First-principles data

tetragonal HfTiCN [P4/mmm], in the unit cell of HfZrCN | PW91 | density of electronic states g(E) within roughly 0.2 eV on either side of the Fermi level 0.339 states/eV per atom | avg. Fermi velocity vF 5.997 10⁵ m/s
tetragonal TaIrCo2 [P4/mmm] | PBEsol | volume 12.7 Å^3/atom
trigonal GeSnS3Se [P3m1] | LDA | E_form -0.34 eV per atom
trigonal InGaAlN3 [P3m1] | PBE | average electron effective mass 0.13 m0
PX-phase PbTiO3 | PBEsol | calculated minimum direct band gap 2.327 eV
rhombohedral InGaO3 [R-3], uniaxial strain ∥ [0001]: +1.6% | PBEsol | volume 11.2 Å^3/atom [expt.: unstrained InGaO3 (P63/mmc): volume = 11.42 Å³/atom (diffraction)]
orthorhombic AlB3N4 [Imm2], at 3 GPa | GFN1-xTB (tight binding) (remark: doubtful: it relaxed to a cell whose proportions differ from the given one's by over 8%) | hole eff. mass (directional harmonic avg.) 2.364 m0
trigonal ordered Hg0.25Zn0.75S [P3m1], +2.25% shear, axes [1-100] and [11-20] | r²SCAN | ⟨dNN⟩ 2.353 angstrom | shortest Zn nearest-neighbour distance 2.313 angstrom | maximum first-shell bond length around zinc 2.373 angstrom
hexagonal CoSe [P63/mmc] | PBEsol | lowest Γ-point phonon frequency excluding acoustic modes (imaginary reported as negative) 99.77 cm-1
tetragonal WSe3 [P4/nmm] | r²SCAN+rVV10 (remark: doubtful) | density of electronic states g(E) within roughly 0.2 eV on either side of the Fermi level 0.297 states/eV per atom
tetragonal CaSrTa2O6 [P4/mmm] | PBEsol (remark: without LO-TO splitting) | highest phonon wavenumber at q = 0 (without LO–TO splitting) 713 cm-1
cubic PtAsCu6 [Fm-3m] | RPBE | DOS at EF 0.395 states/eV per atom
orthorhombic GeSi5 [Imm2], uniaxial strain ∥ [001]: +3% | GFN1-xTB (tight binding) (remark: without LO-TO splitting) | highest phonon wavenumber at q = 0 (without LO–TO splitting) 431 cm-1
TaSnSe2S2, 2D form | PBEsol (remark: doubtful) | E_vac − EF 5.25 eV
HfReS2Se2 [P-6m2], +3.6% biaxial strain in the (0001) plane | rev-vdW-DF2 | density of electronic states g(E) within roughly 0.2 eV on either side of the Fermi level 0.393 states/eV per atom | total energy per atom referenced to zero strain 35.13 meV atom⁻¹ | half-trace of the in-plane stress tensor (compression negative) 7.122 GPa
In2NCl, sheet | PBE | lattice parameter a 3.634 angstrom | unit cell dimension b 11.05 angstrom | ⟨dNN⟩ 2.209 angstrom | separation of the outermost nuclei along the surface normal 5.731 angstrom